First-principles data

CuPt-ordered InGaSb2 [R3m], +2.4% uniaxial strain along [0001] / SevenNet-0 (machine-learned potential) / energy relative to the unstrained cell: 2.374 meV/atom / uniaxial stress, positive in tension: 0.945 GPa
MoAs [I41md] / LAK (remark: doubtful: it includes the strain energy of another functional's geometry) / energy of formation: -0.14 eV/atom
GeSb2Se2Te2, sheet / HSE06 / calculated band gap: 0.95 eV
Pb3Si [P-4m2, tetragonal] / r2SCAN / volume: 35.7 Å³/atom
HfZr5N6 [C2/m] / PBE / volume: 12.0 Å³/atom
silicon dioxide [P6422, hexagonal], -2.4% biaxial strain in (0001), no Poisson relaxation / PBE+D3 (remark: doubtful) / hole mass (harmonic mean over directions): 2.154 m_e
CrB-type yttrium monosilicide, biaxial ε∥ = +1.2%, (100) plane / LDA / density of states within about 0.2 eV of the Fermi level: 0.572 states/eV per atom / mean Fermi velocity: 4.121 10⁵ m/s
Pt2Si [P63/mmc], at 10 GPa / PBE / volume: 14.4 Å³/atom; vs measured: Pt2Si (I4/mmm) at ambient pressure: volume = 15.49 Å³/atom (diffraction)
IrPtSi2 [Pmn21, orthorhombic] / PBEsol / density of states within about 0.2 eV of the Fermi level: 0.132 states/eV per atom
CoFeF4 [Cmmm, orthorhombic] / SevenNet-0 (machine-learned potential) / volume: 12.5 Å³/atom
In2NAs [Pmn21, orthorhombic], biaxial ε∥ = +2.4%, (001) plane / PW91 / calculated band gap: 0.00 eV
Pb4SSeTe2 [Pmm2, orthorhombic], biaxial ε∥ = +0.8%, (010) plane / PBEsol / energy relative to the unstrained cell: 1.585 meV/atom / mean in-plane stress, positive in tension: 1.054 GPa
ZrGa3 [I4/mmm, tetragonal], constrained to the TiGa3 lattice / PBE / resistivity times mean free path, ρλ (in the basal plane): 14.46 10⁻¹⁶ Ω m² / resistivity times mean free path, ρλ (along c): 15.54 10⁻¹⁶ Ω m²
strontium chloride [Pnnm, orthorhombic], constrained to the CaCl2 lattice / r2SCAN / lowest optical phonon at the zone centre (negative if imaginary): -25.08 cm⁻¹
B2NP [P3m1, trigonal] / PET-OMat-S (machine-learned potential) / shear modulus (Hill average): 179.3 GPa / Young's modulus (Hill average): 418.4 GPa / elastic constant C11: 424.3 GPa / elastic constant C12: 75.96 GPa / elastic constant C13: 75.18 GPa / elastic constant C33: 602.9 GPa
chlorargyrite (silver(I) chloride), biaxial ε∥ = +3%, (110) plane / HSE06@PBE / calculated band gap: 2.18 eV; vs measured: unstrained AgCl (rock-salt, Fm-3m): band gap = 3.2 eV (300 K, indirect)
TaAl [Pm-3m, cubic] / PBE / density: 10.29 g/cm³ / mean distance to the nearest neighbour: 2.793 Å / lattice constant a: 3.225 Å / shortest distance from Al to another atom: 2.793 Å
Rh3Te8 [R-3, rhombohedral], ε_[1-100] = -0.75%, uniaxial / PW91 / calculated band gap: 0.00 eV
InGaSe2, 2D form / PET-OMat-S (machine-learned potential) / mean in-plane Young's modulus of the sheet: 50.11 N/m
marcasite-type osmium diphosphide / PBE / density: 9.331 g/cm³ / mean distance to the nearest neighbour: 2.289 Å / lattice constant a: 5.130 Å / lattice constant b: 5.937 Å / lattice constant c: 2.947 Å / mean distance from the P site to its 4 nearest neighbours: 2.352 Å; vs measured: density = 9.531 g/cm³ (loellingite, 298 K), a = 5.101, b = 5.902, c = 2.918 Å (diffraction, on the paper's own axes)
KLiTe [P4/nmm, tetragonal] / GW (G₀W₀@PBE) / calculated smallest direct gap: 3.926 eV
Sn2SSe [Amm2, orthorhombic] / PBE0@PBE / calculated smallest direct gap: 1.545 eV
K5CoO4 [Pmn21, orthorhombic] / r2SCAN / largest spin moment on one atom: 2.880 μB
ruthenium metal [Fm-3m, cubic] / PBEsol / bulk modulus: 344 GPa; vs measured: Ru (P63/mmc): bulk modulus = 320.8 GPa (298 K, isothermal)